AuZn5 (space group P-62m) was studied in PET-OMAD-S (machine-learned potential), where its mean atomic volume equals 14.2 Å^3/atom.

Within rVV10, rock-salt CdS (space group Fm-3m) is found to have a mean atomic volume of 21.1 Å^3/atom. Experimentally, CdS (F-43m) has a volume of 24.81 Å³/atom (diffraction).

Within PET-MAD-S 1.6 (machine-learned potential), Ge₂C (space group Imm2) is found to have a mean atomic volume of 14.9 Å^3/atom.

Within DFT-PBEsol, Pd4AlGa3 (space group Im-3m) is found to have a mean atomic volume of 14.3 Å^3/atom.

RhMo₃ (space group Pm3̄n) was studied in r2SCAN+SOC, where its mean atomic volume equals 15.2 Å^3/atom.

GaInAs₂ (space group R3̄m) was studied in DFT-HSE06, where its mean atomic volume equals 26.1 Å^3/atom.

Within r2SCAN+D3(BJ), InZnScO₄ (space group Imma) is found to have a mean atomic volume of 12.2 Å^3/atom.

Within DFT-PBEsol, InCu₂ (space group C2/c) is found to have a mean atomic volume of 14.5 Å^3/atom.

Within MACE-MPA-0 (machine-learned potential), Cu₃Au₂ (space group R3̄m) is found to have a mean atomic volume of 15.4 Å^3/atom.

LiTlS (space group P4/nmm) was studied in vdW-DF2, where its mean atomic volume equals 24.5 Å^3/atom.

Within DFT-r2SCAN, HfPd3Au2 (space group Cmmm) is found to have a mean atomic volume of 16.4 Å^3/atom.

Within DFT-PBEsol, Au₂ScHgSi₂ (space group P6̄m2) is found to have a mean atomic volume of 17.9 Å^3/atom.

Pb₂SnSiO₈ (space group Immm) was studied in DFT-PBEsol, where its mean atomic volume equals 12.0 Å^3/atom.

Pt₅PdHf₂ (space group I4/mmm) was studied in PET-OMAD-S (machine-learned potential), where its mean atomic volume equals 15.7 Å^3/atom.

BiOF (space group P3m1) was studied in HSE06+D3, where its mean atomic volume equals 17.6 Å^3/atom. Experimentally, BiOF (P4/nmm) has a volume of 14.66 Å³/atom (diffraction).

TiIrCoAl (space group F-43m) (at 16 GPa) was studied in r2SCAN+rVV10, where its mean atomic volume equals 12.5 Å^3/atom.

Within MACE-MPA-0 (machine-learned potential), Nb₃Ta₃Li₂O₁₆ (space group C2) is found to have a mean atomic volume of 12.0 Å^3/atom.

Within r2SCAN+rVV10, Co₄IrNb (space group F4̄3m) is found to have a mean atomic volume of 12.3 Å^3/atom.

Within DFT-r2SCAN, Cu₂Mg₂Ba₃As₄ (space group P3̄m1) is found to have a mean atomic volume of 25.9 Å^3/atom.

Within r2SCAN+rVV10+SOC, In4Sn4Bi3Sb (space group P-43m) is found to have a mean atomic volume of 32.9 Å^3/atom.

InSb₃SeTe₅ (space group Pm) was studied in r2SCAN+D4+SOC, where its mean atomic volume equals 31.9 Å^3/atom.

Within SCAN+rVV10, ScLuS₂Br₂ (space group Pmm2) is found to have a mean atomic volume of 26.5 Å^3/atom.

CoTeI (space group Pmmn) (+0.8% uniaxial strain along [100]) was studied in DFT (LDA), where its mean atomic volume equals 25.1 Å^3/atom.

Within r2SCAN+SOC, ZnHf₂N (space group P6₃/mmc) (under 1.5 GPa) is found to have a mean atomic volume of 15.3 Å^3/atom.

antiperovskite Sc3InN (space group Pm-3m) (-2.4% uniaxial strain along [110]) was studied in OFR2, where its mean atomic volume equals 17.2 Å^3/atom. In the lab, unstrained Sc3InN (Pm-3m) shows a volume of 17.60 Å³/atom (diffraction).

Within DFT-PBEsol, ZnAgRbO₂ (space group I4mm) is found to have a mean atomic volume of 18.2 Å^3/atom.

Within PET-OMAD-S (machine-learned potential), In4As3Sb (space group R3m) (-1.5% biaxial strain in the (0001) plane) is found to have a mean atomic volume of 29.2 Å^3/atom.

GaB₃N₂P₂ (space group Imm2) was studied in GFN1-xTB (tight binding), where its mean atomic volume equals 13.5 Å^3/atom.

Within r2SCAN+SOC, Pd4Te (space group P-421c) is found to have a mean atomic volume of 17.2 Å^3/atom.

NbTaGe (space group Fmmm) (under uniaxial strain of -1% in the [001] direction) was studied in DFT-r2SCAN, where its mean atomic volume equals 16.8 Å^3/atom.

La3LuO6 (space group P3m1) (at 10 GPa) was studied in DFT-r2SCAN, where its mean atomic volume equals 14.5 Å^3/atom.

SnHfSe₄ (space group P2/m) was studied in DFT (LDA), where its mean atomic volume equals 24.3 Å^3/atom.